Computed values

compound, symmetry, method, result, expt.
SrHgSn, P63mc, r²SCAN, unscreened plasma energy of free electrons 1.50 eV; least unscreened plasma energy over polarisations 1.16 eV; lowest plasmon 10.51 eV; plasmonic quality −ε1/ε2 at 633 nm 0.08; sunlight absorbed by an opaque piece 42 %; daylight through a 10 nm film 15 %, -
Bi2Se3 (bismuth selenide), C2/m, r²SCAN+rVV10, gap slope with pressure -119 meV/GPa; calculated gap slope with log volume 2.64 eV; calculated least direct gap slope with log volume 3.07 eV; hydrostatic bulk modulus 22.2 GPa, "Bi2Se3 (R-3m): bulk modulus = 32.9 GPa (powder, equation-of-state fit)"
CaAg2(CO3)2, R-3, r²SCAN shifted to the HSE06 gap, refractive index at long wavelengths 1.77; electronic permittivity 3.12; refractive index at 589 nm 1.79; birefringence at long wavelengths 0.173; birefringence at 589 nm 0.187; Abbe number 42, -
Ni3Cu, I4/mmm, r²SCAN, colour CIELAB (L*) 85; colour CIELAB (a*) 2; colour CIELAB (b*) 3; colour CIELAB (C*) 3, -
Eu2GdSbO6, I4/m, r²SCAN, electron effective mass 0.43 electron masses, -
Ti4AlGe7, I-4m2, r²SCAN, mean Bader charge (Ti) 1.26 e; mean Bader charge (Al) 1.05 e; mean Bader charge (Ge) -0.87 e, -
Li2AcAlO4, I-42m, r²SCAN, "electrons per atom (filled shells, Al 3p) 0.7; band centre from the valence band top (filled shells, Al 3p) -2.59 eV; electrons per atom (filled shells, Ac 6d) 1.2; band centre from the valence band top (filled shells, Ac 6d) -2.19 eV; electrons per atom (filled shells, Ac 5f) 0.5; band centre from the valence band top (filled shells, Ac 5f) -1.77 eV", -
Sc2MnIn, P4/mmm, r²SCAN, "electrons per atom (filled shells, In 5p) 2.6; band centre from the Fermi level (filled shells, In 5p) -2.38 eV", -